DFT results

According to ωB97M-V//ωB97X-D3(BJ), the gas-phase dissociative ionization e⁻ + Ti(NH2)(NMe2) → Ti(NMe2)⁺ + NH2 + 2 e⁻ (remark: not checked against measurements; a structure keeps a stray imaginary mode) has a thermochemical threshold energy at 0 K of 9.86 eV.

At the r2SCAN level, La$_3$Ga$_4$Cl (I4/mcm) shows a lattice constant a of 8.202 Å and a lattice constant c of 11.410 Å. As measured, La3Ga4Cl (I4/mcm) has a = 8.195, c = 11.363 Å (293 K, diffraction).

According to BEEF-vdW on rev-vdW-DF2 geometries, an ordered monolayer of the silanetriol C4H12O3Si (O-H* + R-Si(OH)3 → O-Si(OH)2R* + H2O, R = butyl) on β-Si$_3$N$_4$(0001) surface with 6.0 OH/nm² and 6.0 NH/nm² (remark: this kind of calculation missed its lab check; the silanes aren't cross-linked) has a packing density with the lowest energy per molecule (out of 2 and 4) of 2.00 molecules/nm².

At the HSE06-D3(BJ)//r2SCAN+rVV10 level, the reaction Si-H* + Si2Cl6 → Si-Si(SiCl3)Cl2* + HCl (ligand exchange on a hydrogen-ended surface; SiCl3 = trichlorosilyl) on Si(100)-(2×1), with one H on each dimer atom (1.18 nm² cell) (remark: not checked against measurements) shows an adsorption energy before reaction (negative if bound) of -0.69 eV, a reaction energy (from the separated reactants to the separated products) of 0.03 eV, a reaction energy (from the separated reactants to the separated products, at the best site found) of -0.07 eV, a reaction energy (from the separated reactants to the adsorbed products, before desorption) of 0.01 eV and a desorption energy of the gaseous product of 0.01 eV.

According to HSE06 ΔSCF on r2SCAN+rVV10 geometries, a C atom (in C2H4O; bonded to H, O and C, and to O of the surface) of reacted MeCHO (inserted into a surface Si-O bond) on dried amorphous SiO$_2$ substrate with exposed, strained silicon sites and 1.4 × 10¹⁴ free OH groups per cm² (adsorption density 0.69 nm⁻²) (remark: its lab check passed, but had no case like this; one small patch, and a learned potential made the glass; the surface is metastable, as it has a lower form; other products may be lower) has a core-level C 1s binding energy (from the vacuum level of the adsorbate-free surface, calibrated to one measured line) of 294.03 eV.

At the HISS level, a Si dangling bond (back-bonded to two Ge and one Si) near the HfO$_2$/SiO$_2$/Si$_{0.75}$Ge$_{0.25}$(001) interface with Si$_{0.75}$Ge$_{0.25}$ strained to Si (0.6 Å into the Si0.75Ge0.25 from interface 4, the lower (001) face of Si0.75Ge0.25 against SiO2, total charge 0, reaction: Si• + H2 → Si-H + H) (remark: one path at one site in one model; the released atom ends up bonded, not free; an end point may not be fully relaxed; the same calculation in HSE06 missed its lab check) shows an energy of the initial state relative to the neutral dangling bond alone and H2 in the gas of 0.29 eV and a reaction energy from separated reactants to separated products of 1.13 eV.

According to HSE06 ΔSCF on r2SCAN geometries, an As dopant on a Ga site (As$_\text{Ga}$) in monoclinic Ga$_2$O$_3$ (charge 0, on the Ga site with 6 O at 1.94 to 2.07 Å, atom: O with 2 Ga at 1.86 to 2.04 Å and 1 As at 1.91 Å, 1.9 Å from the defect) (remark: such values missed their lab check) has a core-level O 1s binding-energy shift (relative to the same site in the perfect crystal) of 0.32 eV and a core-level O 1s binding-energy shift (relative to the mean over O's sites in the perfect crystal) of 0.09 eV.

According to ωB97M-V//ωB97X-D3(BJ), the electron-induced heterolytic cleavage ClCN → CCl⁻ + N⁺ in the gas phase (parent molecule: cyanogen chloride) (remark: not checked against measurements) has a thermochemical threshold energy at 0 K of 21.28 eV.

According to PBEsol on rescaled r2SCAN geometries, a free-standing (111) nanofilm (thickness 3.07 nm) of Al$_3$Sc (Pm$\bar{3}$m) (13 atomic layers thick, top surface covered by an ordered nitrogen overlayer at 3.5 atoms nm⁻², T = 300 K, current ∥ [10$\bar{1}$]) (remark: not checked against measurements) has a ballistic conductance per width of 14.1 G₀/nm, a ballistic conductance per cross-sectional area of 0.357 ×10¹⁵ S/m², a ratio to the bulk's ballistic conductance per area of 0.620, a ratio to the bulk's conductivity (at the same constant relaxation time) of 0.394 and a ratio to the clean film's ballistic conductance (along the same crystal direction) of 0.937.

At the r2SCAN+rVV10 level, a single silicon atom on a suspended graphene membrane with one six-membered ring removed and the 6 pore-rim atoms replaced by nitrogen (remark: not checked against measurements; roughly relaxed, and needn't be a minimum or a saddle) shows an energy relative to the free atom (held at the neck of the widest channel) of -3.66 eV.

At the r2SCAN level, an In atom (neighbours O at 2.07, 2.09, 2.10, 2.14 and 2.20 Å; nearest metal In at 3.27 Å) in amorphous InGaZnO$_4$ with a low mass density of 5.53 g cm⁻³ (pristine, quenched model 8) (remark: not checked against measurements; a learned potential made the glass) shows an initial-state In 1s binding-energy shift (relative to its element's mean in the defect-free film) of -0.06 eV.

At the r2SCAN on r2SCAN+rVV10 geometries level, a Si atom (bonded to H and 3 N) of intact adsorbed SiH(NMe2)3 on clean AlN(10$\bar{1}$0) slab (adsorption density 1.08 nm⁻²) (remark: at best metastable, as a reacted form is lower) shows a Bader charge of Si (ground state) of 2.92 e, a Bader charge of Si (with the core hole, counting its charge) of 2.56 e and an adsorbate's gain of Bader electrons with the core hole (which overstates the charge transfer) of 0.17.

According to PBEsol, polar orthorhombic (Pca21) HfO2 with Pr on 6.25% of the cation sites and compensating vacancies on 1.56% of the O sites (stress-free, one quasi-random Hf30Pr2O63 cell, single domain, axis 1 the long one and 3 along the polarization as counted from fluorite) (remark: not checked against measurements) has an elastic constant C44 of 85 GPa, an elastic constant C55 of 79 GPa and an elastic constant C66 of 114 GPa.

At the LDA level, a perovskite SrTiO$_3$ supercell of 8 formula units with 1 Ti replaced by Zn and 1 O removed (stress-free Pm cell, most stable ordering found, pseudocubic frame with a ≤ b ≤ c, single-domain state at 0 K, strain held fixed) (remark: the same calculation in r2SCAN+rVV10 missed its lab check; functionals disagree over twofold along one direction; the cell is polar, so this may be a frozen ferroelectric's response; omits the quantum motion that keeps real SrTiO3 non-polar) shows a mean static permittivity of 153, a static permittivity along a of 135, a static permittivity along b of 144 and a static permittivity along c of 179.

At the r2SCAN ΔSCF level, an In atom (with a share of the trapped electrons; neighbours O at 2.10, 2.12, 2.12 and 2.64 Å; nearest metal In at 2.88 Å; 3.46 Å from the defect) at an O vacancy holding one H (charge -1; as H on metal; the missing O was bonded to 2 In, 1 Ga and 1 Zn; nearest metals Zn at 1.9 Å, In at 2.0 Å, In at 2.5 Å, Ga at 2.6 Å and Zn at 3.2 Å) in amorphous InGaZnO_x (In/Ga/Zn molar ratio 2/1/2) (remark: not checked against measurements; a learned potential made the glass; metals trap two of the electrons, and in HSE06 such forms are almost never as stable as charge +1; without the cell's charged background, about 0.2 eV higher per unit of positive charge) shows a core-level In 3d binding-energy shift (relative to its element's mean in the defect-free film) of -0.31 eV.

At the a collision-limit estimate on r2SCAN-D4//PBE0-D3(BJ) level, the gas-phase reaction Si(CF3)(OMe)3 → Si(CF3)(OMe)2 + OMe (remark: not checked against measurements) shows a log10 of an upper bound on the high-pressure rate constant in s⁻¹ (200 °C) of -32.7, a log10 of an upper bound on the high-pressure rate constant in s⁻¹ (300 °C) of -23.5 and a log10 of an upper bound on the high-pressure rate constant in s⁻¹ (400 °C) of -17.1.